Simulation summary

Q: What does HSEsol give for Al2In2PAsSb2 [Fmm2] (-2% uniaxial strain along [100]) (remark: without LO-TO splitting)?
A: The ω_max(Γ) is 389 cm⁻¹.

Task: estimate the DFT-PBEsol result for rhombohedral CaIn₂SnO₆ [R3, #146] (remark: without LO-TO splitting).
Answer: ω_max(Γ) 594 cm⁻¹

Q: What does DFT (r2SCAN) give for tetragonal BaYSe₂F [P4/mmm, #123] (remark: without LO-TO splitting)?
A: The ω_max(Γ) is 429 cm⁻¹.

Task: estimate the rev-vdW-DF2 result for antifluorite Li₂Te (remark: without LO-TO splitting).
Answer: ω_max(Γ) 313 cm⁻¹

Q: What does DFT (r2SCAN) give for zinc-blende GaN [F4̄3m, #216] (under 12 GPa) (remark: without LO-TO splitting)?
A: The ω_max(Γ) is 590 cm⁻¹.
Experiment gives GaN (F-43m) at ambient pressure a highest zone-centre phonon of 552 cm⁻¹.

Q: What does SevenNet-0 (machine-learned potential) give for tetragonal Ba₂TlSbO₆ [I4/m, #87] (remark: without LO-TO splitting)?
A: The ω_max(Γ) is 661 cm⁻¹.

Q: What does DFT-PBEsol give for orthorhombic IrPt₂Ag [Pmmm, #47] (same cell size and shape as IrPt₂Cu) (remark: without LO-TO splitting)?
A: The ω_max(Γ) is 242 cm⁻¹.

Q: What does DFT-PBEsol give for trigonal Rh₃Zn₂Sb [P3̄m1, #164] (ε_[112̄0] = +1%, uniaxial) (remark: without LO-TO splitting)?
A: The ω_max(Γ) is 207 cm⁻¹.

Q: What does DFT (r2SCAN) give for monoclinic Cs₂Al₂P₂S [C2/m, #12] ((001) plane strained biaxially by +1%) (remark: without LO-TO splitting)?
A: The ω_max(Γ) is 427 cm⁻¹.

Task: estimate the DFT (r2SCAN) result for CsInS2 [I-4m2] (remark: without LO-TO splitting).
Answer: ω_max(Γ) 287 cm⁻¹

Task: estimate the SevenNet-0+D3(BJ) (machine-learned potential) result for MgIn2GeO6 [R3] (remark: without LO-TO splitting).
Answer: ω_max(Γ) 624 cm⁻¹

Q: What does SevenNet-0+D3(BJ) (machine-learned potential) give for tetragonal Ca₃AlO₄F [I4/mcm, #140] (remark: without LO-TO splitting)?
A: The ω_max(Γ) is 778 cm⁻¹.

Task: estimate the optPBE-vdW result for cubic MgCuIn [F4̄3m, #216] (remark: without LO-TO splitting).
Answer: ω_max(Γ) 208 cm⁻¹

Task: estimate the DFT-PBEsol result for rhombohedral TiW₄ [R3̄m, #166] (same cell size and shape as TiTa₄) (remark: without LO-TO splitting).
Answer: ω_max(Γ) 240 cm⁻¹

Task: estimate the HSE12 result for Mg2ScNi3 [P4/mmm] (remark: without LO-TO splitting).
Answer: ω_max(Γ) 342 cm⁻¹

Task: estimate the DFT-PBEsol result for stannite Cu₂HgSiTe₄ [I4̄2m, #121] (remark: without LO-TO splitting).
Answer: ω_max(Γ) 349 cm⁻¹

Q: What does DFT-PBEsol give for SrHg2Sn2 [I4/mmm] (remark: without LO-TO splitting)?
A: The ω_max(Γ) is 142 cm⁻¹.

Task: estimate the DFT (LDA) result for HfZr3C [Pm-3m] (remark: without LO-TO splitting).
Answer: ω_max(Γ) 520 cm⁻¹

Q: What does DFT-PBEsol give for trigonal MgBeZn₂S₄ [P3m1, #156] (remark: without LO-TO splitting)?
A: The ω_max(Γ) is 583 cm⁻¹.

Q: What does DFT (r2SCAN) give for trigonal Cd₂HgZn₃S₆ [P3m1, #156] ((101̄0) plane strained biaxially by -2%) (remark: without LO-TO splitting)?
A: The ω_max(Γ) is 349 cm⁻¹.

Q: What does r²SCAN+D3(BJ) give for LaFClI [R3m] (remark: without LO-TO splitting)?
A: The ω_max(Γ) is 304 cm⁻¹.

Task: estimate the DFT (r2SCAN) result for monoclinic AgHg₂ScSe₃S [Cm, #8] (same cell size and shape as AgHg₂GaSe₃S) (remark: without LO-TO splitting).
Answer: ω_max(Γ) 355 cm⁻¹

Task: estimate the DFT (r2SCAN) result for trigonal ordered Sc₀.₅In₀.₅N [P3m1, #156] (under 12 GPa) (remark: without LO-TO splitting).
Answer: ω_max(Γ) 600 cm⁻¹

Q: What does GFN1-xTB (tight binding) give for orthorhombic B₅N₃PAs [Imm2, #44] (shear strain of +1.5% between the [001] and [100] directions) (remark: without LO-TO splitting)?
A: The ω_max(Γ) is 985 cm⁻¹.

Task: estimate the DFT (r2SCAN) result for Al2Ga2S5Se [C2] (remark: without LO-TO splitting).
Answer: ω_max(Γ) 395 cm⁻¹

Task: estimate the DFT-PBEsol result for cubic Ir₂CuAl [Fm3̄m, #225] (remark: without LO-TO splitting).
Answer: ω_max(Γ) 327 cm⁻¹

Task: estimate the DFT (r2SCAN) result for Au2Ge2BiSb [Pm] (+1% uniaxial strain along [001], other dimensions held) (remark: without LO-TO splitting).
Answer: ω_max(Γ) 145 cm⁻¹

Q: What does DFT (r2SCAN) give for monoclinic Sn₂O₃ [P2₁/c, #14] ((001) biaxial strain, ε∥ = -2.25%, ε⊥ = 0) (remark: without LO-TO splitting)?
A: The ω_max(Γ) is 681 cm⁻¹.

Q: What does DFT (r2SCAN) give for monoclinic AsSAt [P2₁/m, #11] (remark: without LO-TO splitting)?
A: The ω_max(Γ) is 345 cm⁻¹.

Q: What does PET-MAD-S 1.6 (machine-learned potential) give for ε-Ag₃Sn (uniaxial ε_[010] = +1.5%, ε⊥ = 0) (remark: without LO-TO splitting)?
A: The ω_max(Γ) is 146 cm⁻¹.

Task: estimate the PET-OMAD-S (machine-learned potential) result for cubic PdGe [P2₁3, #198] (under 15 GPa) (remark: without LO-TO splitting).
Answer: ω_max(Γ) 240 cm⁻¹

Q: What does DFT-PBEsol give for ScZn2Ge [P4/mmm] (remark: without LO-TO splitting)?
A: The ω_max(Γ) is 277 cm⁻¹.